formula; space group; case; method; remark; cell volume per atom [Å^3/atom]; expt.
rhombohedral CoTi3S6; R3, no. 146; R3 configuration, 45% heteroatomic pairs; PBEsol; -; 16; -
orthorhombic Mn6V5Si; Cmmm, no. 65; -; PBEsol; -; 11; -
trigonal GeSiC; P-3m1, no. 164; ε_biax = -2.4% in the (0001) plane; GFN1-xTB (tight binding); -; 15; -
triclinic C18H10Cl2O2S2; P-1, no. 2; -1.5% uniaxial deformation along [100]; PET-OMAD-S+D3(BJ) (machine-learned potential); -; 11; unstrained C18H10Cl2O2S2 (P-1): volume 11.20 Å³/atom (130 K, diffraction)
trigonal ordered Hf0.5Ti0.5SeTe; P3m1, no. 156; at p = 1.5 GPa; rev-vdW-DF2; -; 25; -
monoclinic diindium trisulfide (In2S3); Cm, no. 8; -; HSE06; -; 30; In2S3 (R-3c): volume 21.83 Å³/atom (diffraction)
trigonal Fe5Si; P-3m1, no. 164; -; r²SCAN+rVV10; doubtful; 11; -
monoclinic ordered InZrSe1.5S1.5; Pm, no. 6; ε_biax = +3% in the (001) plane; r2SCAN; -; 26; -
PtAgCuAl; Pmmm; -; MACE-MPA-0 (machine-learned potential); -; 15; -
triclinic ordered AgCd0.5Zn1.5GaS4; P1, no. 1; at p = 6 GPa; r2SCAN; -; 20; -
monoclinic SnZnAg2Se2Te2; C2, no. 5; -; PET-OMat-S (machine-learned potential); -; 30; -
monoclinic ordered ZrI2Br0.5Cl0.5; Pm, no. 6; at p = 6 GPa; r²SCAN+D3(BJ); -; 29; -